Within r2SCAN, MnCo2Bi3S6 (space group C2/m, No. 12) is found to have a density of states within about 0.4 eV of the Fermi level of 0.402 states/eV per atom, a spin polarisation near the Fermi level of 22.76 % and a largest spin moment on one atom of 3.239 μB. Pt7Cu (space group Fm-3m) (at 5 GPa) was studied in HSE06, where its calculated band gap equals 0.0 eV. Zn2SeS (space group P-4m2) was studied in PBEsol, where its hole mass (harmonic mean over directions) equals 0.297 m_e. MnC18N5H16O4 (space group P-1, No. 2) was studied in rev-vdW-DF2 (remark: doubtful), where its mean electron effective mass equals 2.87 electron masses. Within r2SCAN, YAu2GaAl (space group P4/nmm, No. 129) (under biaxial strain of +0.8% in the (001) plane) is found to have a volume of 20 Å³ per atom. Within optPBE-vdW, ordered Mg0.25Hg0.25Zn0.375Cd0.125S (space group Pm, No. 6) is found to have a calculated smallest direct gap of 0.957 eV. C18H4F4N4S4 (space group P-1, No. 2) was studied in rVV10, where its hole mass (harmonic mean over directions) equals 2.744 m_e. Within vdW-DF-C09, MgTaO2 (space group C2/m, No. 12) is found to have a volume of 10 Å³ per atom. Within r2SCAN, B4BiAsSb2 (space group Amm2, No. 38) (under biaxial strain of +0.8% in the (001) plane) is found to have an onset of strong absorption (10 per μm) of 2.593 eV, a reflectance at 589 nm of 35.04 %, a refractive index at 589 nm of 3.899, an extinction coefficient at 589 nm of 0.090, a refractive index at 193 nm of 1.760 and an extinction coefficient at 193 nm of 3.240. Sb2TeO6 (space group Cmce, No. 64) was studied in MACE-MPA-0+D3(BJ) (machine-learned potential), where its formation energy equals -1.4 eV per atom. UFeGa5 (space group I4/mmm, No. 139) was studied in PBEsol, where its density equals 9.153 g/cm³, its mean distance to the nearest neighbour equals 2.586 Å, its lattice constant a equals 5.942 Å, its lattice constant c equals 13.21 Å and its mean distance from the Fe site to its 8 nearest neighbours equals 2.452 Å. MnGa (space group I-4m2) was studied in PBEsol (remark: not the ground state), where its density of states within about 0.4 eV of the Fermi level equals 0.645 states/eV per atom and its largest spin moment on one atom equals 2.416 μB. As measured, ZrO2 (P21/c) has a volume of 11.74 Å³/atom (diffraction). Within r2SCAN, ZrO2 (space group Pbcn, No. 60) is found to have a volume of 12 Å³ per atom. LuNiSb (space group F-43m, No. 216) (same cell size and shape as ScNiSb) was studied in r2SCAN, where its largest spin moment on one atom equals 0.000 μB. NpAlGa (space group P6/mmm, No. 191) (under biaxial strain of +3.6% in the (0001) plane) was studied in PBEsol+SOC, where its net magnetic moment equals 1.1 μB per atom. Within HSE06, ordered Mg6ZnIn1.5Ga0.5 (space group P-6, No. 174) (under biaxial strain of +2% in the (10-10) plane) is found to have a calculated band gap of 0.0 eV. Mg3Cd2HgSe6 (space group P3m1, No. 156) (pressure: 8 GPa) was studied in LDA, where its mean electron effective mass equals 0.11 electron masses. Within TM, IrGa2 (space group C2/m, No. 12) is found to have a calculated band gap of 0.0 eV. CrPt4Cu3 (space group I4/mmm, No. 139) was studied in PBEsol, where its volume equals 13 Å³ per atom. Within PBEsol, Rb2VF4 (space group I4/mmm) (spins up-up-down) is found to have a mean distance to the nearest neighbour of 2.274 Å. AgCuAl2S4 (space group I-42m) (at 5 GPa) was studied in HSE06, where its calculated smallest direct gap equals 2.876 eV and its hole mass (harmonic mean over directions) equals 0.619 m_e. FePd2Ni5 (space group I4/mmm) was studied in EAM (force field), where its bulk modulus equals 148 GPa. Within LDA, GaBN2 (space group Aem2, No. 39) (pressure: 1 GPa) is found to have a hole mass (harmonic mean over directions) of 1.142 m_e. When unstrained Cu2HgSnSe4 (I-42m) is measured, the volume is 24.25 Å³/atom (diffraction). stannite Cu2HgSnSe4 (under biaxial strain of -1.2% in the (001) plane) was studied in PBEsol, where its volume equals 24 Å³ per atom. Within r2SCAN, CoPt (space group P-3m1, No. 164) (same cell size and shape as CoNi) is found to have a mean distance to the nearest neighbour of 2.347 Å and a mean distance from the Pt site to its 12 nearest neighbours of 2.527 Å. Be2CuScTe4 (space group Ama2) was studied in r2SCAN (remark: doubtful), where its mean electron effective mass equals 1.07 electron masses. Ti2W5 (space group C2/m, No. 12) (+0.8% uniaxial strain parallel to [010]) was studied in EAM (force field), where its volume equals 16 Å³ per atom. FePt2Ga (space group I4/mmm, No. 139) (-1% uniaxial strain parallel to [001]) was studied in WC, where its density of states within about 0.2 eV of the Fermi level equals 0.758 states/eV per atom, its mean Fermi velocity equals 3.115 10⁵ m/s, its spin polarisation near the Fermi level equals -68.97 %, its largest spin moment on one atom equals 2.837 μB, its energy relative to the unstrained cell equals 0.903 meV/atom and its uniaxial stress, positive in tension equals -1.634 GPa. LaAlP2O6 (space group R-3m) (at 10 GPa) was studied in HSE06, where its mean electron effective mass equals 0.57 electron masses. In the lab, PbTe (halite, Fm-3m) shows a hole mass of 0.14 m_e (density-of-states). Within r2SCAN, PbTe (space group P63/mmc) is found to have a hole mass (harmonic mean over directions) of 0.222 m_e. Within r2SCAN, BeCdSnSiP4 (space group I-4, No. 82) is found to have a volume of 21 Å³ per atom. HfGeSi2O8 (space group P3, No. 143) (under biaxial strain of +1.6% in the (0001) plane) was studied in LDA, where its calculated band gap equals 4.4 eV.